When Li2SnSSe2 [Imm2, No. 44] is calculated with hybrid DFT (HSE06), the mean atomic volume is 24 Å³ per atom.

When Mg3ZnO4 [Cmmm, No. 65] (under 8 GPa) is calculated with DFT (r2SCAN), the mean atomic volume is 9 Å³ per atom.

When InNbS4 [P2/c, No. 13] is calculated with DFT (r2SCAN), the mean atomic volume is 22 Å³ per atom.

We ran hybrid DFT (HSE06) on Rb4TeSeS4 [Cm, No. 8] and found that its mean atomic volume is 33 Å³ per atom.

We ran PET-OMAD-S (machine-learned potential) on orthorhombic LaYO3 [Pnma] (-1.2% biaxial strain in the (001) plane) and found that its mean atomic volume is 15 Å³ per atom.

We ran PET-MAD-S 1.6 (machine-learned potential) on In2GaAs2Sb [P3m1, No. 156] (under uniaxial strain of +1.6% in the [0001] direction) and found that its mean atomic volume is 29 Å³ per atom.

We ran BLYP on K2In2PbSn [P4mm, No. 99] and found that its mean atomic volume is 39 Å³ per atom.

When BaTiAs2O8 [P-3] is calculated with DFT (r2SCAN), the mean atomic volume is 14 Å³ per atom.

We ran DFT (LDA) on HfRu2P2 [I4/mmm] and found that its mean atomic volume is 14 Å³ per atom.

We ran PET-OMAD-S (machine-learned potential) on L10 AuCu (under uniaxial strain of +2% in the [100] direction) and found that its mean atomic volume is 14 Å³ per atom. Experiment gives unstrained AuCu (P4/mmm) a volume of 14.39 Å³/atom (diffraction).

When Zr2GaC MAX phase is calculated with N12, the mean atomic volume is 16 Å³ per atom.

We ran r2SCAN+rVV10 on Ti2PtSSe5 [P3m1, No. 156] (under 4 GPa) and found that its mean atomic volume is 20 Å³ per atom.

When zinc-blende ZnS [F-43m] is calculated with Stillinger-Weber (force field), the mean atomic volume is 20 Å³ per atom. Experimentally, it has a volume of 19.78 Å³/atom (diffraction).

We ran DFT (r2SCAN) on zirconium monotelluride [P6_3mc, No. 186] and found that its mean atomic volume is 29 Å³ per atom. As measured, ZrTe (P-6m2) has a volume of 23.68 Å³/atom (diffraction).

When ZnSiN2 [R3m] is calculated with PET-OMat-S+D3(BJ) (machine-learned potential), the mean atomic volume is 10 Å³ per atom.

When GaAl2P3 [Imm2] (at 4 GPa) is calculated with GFN1-xTB (tight binding), the mean atomic volume is 21 Å³ per atom.

We ran r2SCAN+D3(BJ) on SiSSe [Cmmm, No. 65] and found that its mean atomic volume is 25 Å³ per atom.

We ran PET-MAD-S 1.6 (machine-learned potential) on Li4Rh4PbSi3 [I4mm] and found that its mean atomic volume is 17 Å³ per atom.

When zirconium trialuminide [R-3m, No. 166] is calculated with DFT (r2SCAN), the mean atomic volume is 17 Å³ per atom. Experiment gives ZrAl3 (I4/mmm) a volume of 17.28 Å³/atom (diffraction).

We ran rev-vdW-DF2 on SnCGeSi5 [Pmm2, No. 25] and found that its mean atomic volume is 19 Å³ per atom.

We ran optB86b-vdW on Zr2InC MAX phase and found that its mean atomic volume is 18 Å³ per atom.

We ran PET-MAD-S 1.6 (machine-learned potential) on Al2BPAs2 [P3m1] (at 12 GPa) and found that its mean atomic volume is 17 Å³ per atom.

When BaNiPF [P4/nmm] is calculated with optPBE-vdW, the mean atomic volume is 19 Å³ per atom.

When TaIrCu [Cmcm] is calculated with DFT-PBEsol, the mean atomic volume is 15 Å³ per atom.